First-principles data

ScPdSn [P-62m, #189], -1% uniaxial deformation along [0001] by PET-OMat-S (machine-learned potential) -> average volume per atom 19.8 Å^3/atom
Ru7Mn3 [P3m1, #156] by PET-OMat-S (machine-learned potential) -> average volume per atom 12.9 Å^3/atom
RuCoAl2 [P4/mmm, #123] by WC -> average volume per atom 12.4 Å^3/atom
ordered GaTe0.5S0.5 [P-3m1, #164], P-3m1 atomic arrangement with 17% mixed pairs by MACE-MPA-0+D3(BJ) (machine-learned potential) -> average volume per atom 26.0 Å^3/atom
ordered In0.125Ga0.625Al0.25P0.25As0.75 [Fmm2, #42], (001) biaxial strain, ε = -4.5% by PET-OMat-S (machine-learned potential) -> average volume per atom 22.5 Å^3/atom
LaZn2SbAs [P4/nmm, #129] by HSE06 hybrid DFT -> average volume per atom 23.0 Å^3/atom
V3O [I-42m, #121] by r2SCAN meta-GGA -> average volume per atom 11.2 Å^3/atom
YSb2O4Cl [P4/mmm, #123] by GGA-PBEsol -> average volume per atom 15.2 Å^3/atom
BeHgZn3S5 [Imm2] by SCAN+rVV10 -> average volume per atom 19.3 Å^3/atom
Cs4AuH3 [Fmmm] by SevenNet-0 (machine-learned potential) -> average volume per atom 38.1 Å^3/atom
Ta3W2Mo3 [Imm2, #44], (010) biaxial strain, ε = +1% by GGA-PBEsol -> average volume per atom 16.4 Å^3/atom
B2 PdAl, -0.5% uniaxial deformation along [111] by MACE-MPA-0 (machine-learned potential) -> average volume per atom 14.3 Å^3/atom
SeS [P1], at 1.5 GPa by HSE06+D3 -> average volume per atom 25.0 Å^3/atom
Sc3Au2Hg [P4/mmm, #123] by PET-OMat-S (machine-learned potential) -> average volume per atom 20.5 Å^3/atom
CaHF [F-43m] by SCAN+rVV10 -> average volume per atom 13.2 Å^3/atom
C4H9N5 [C2/c, #15], (001) biaxial strain, ε = -1% by PET-MAD-S 1.6+D3(BJ) (machine-learned potential) -> average volume per atom 8.5 Å^3/atom; vs experimental value: unstrained C4H9N5 (C2/c): volume 8.69 Å³/atom (150 K, diffraction)
Sr2PtZn [P2_1/m, #11] by PET-OMat-S (machine-learned potential) -> average volume per atom 29.2 Å^3/atom
Cu4GeSb3 [Pm-3m, #221] by GGA-PBEsol -> average volume per atom 18.3 Å^3/atom
IrSbP [P2_1/c, #14] by GGA-PBEsol -> average volume per atom 18.4 Å^3/atom
C5H4N2O3Se2 [P-1, #2] by r²SCAN+D3(BJ) -> average volume per atom 11.7 Å^3/atom
ordered Cd0.5Hg0.25Zn0.25S [R3m, #160] by r2SCAN meta-GGA -> average volume per atom 24.1 Å^3/atom
monoclinic benzene (C6H6), (001) biaxial strain, ε = +1.5% by r²SCAN+D3(BJ)-ATM -> average volume per atom 9.5 Å^3/atom; vs experimental value: unstrained C6H6 (P21/c): volume 8.31 Å³/atom (120 K, diffraction)
In3GaP3Sb [Cm], +1.5% uniaxial strain along [010] by r2SCAN meta-GGA -> average volume per atom 26.6 Å^3/atom
Co5Ni3 [Cmmm, #65], +0.75% uniaxial deformation along [100] by PET-OMat-S (machine-learned potential) -> average volume per atom 10.8 Å^3/atom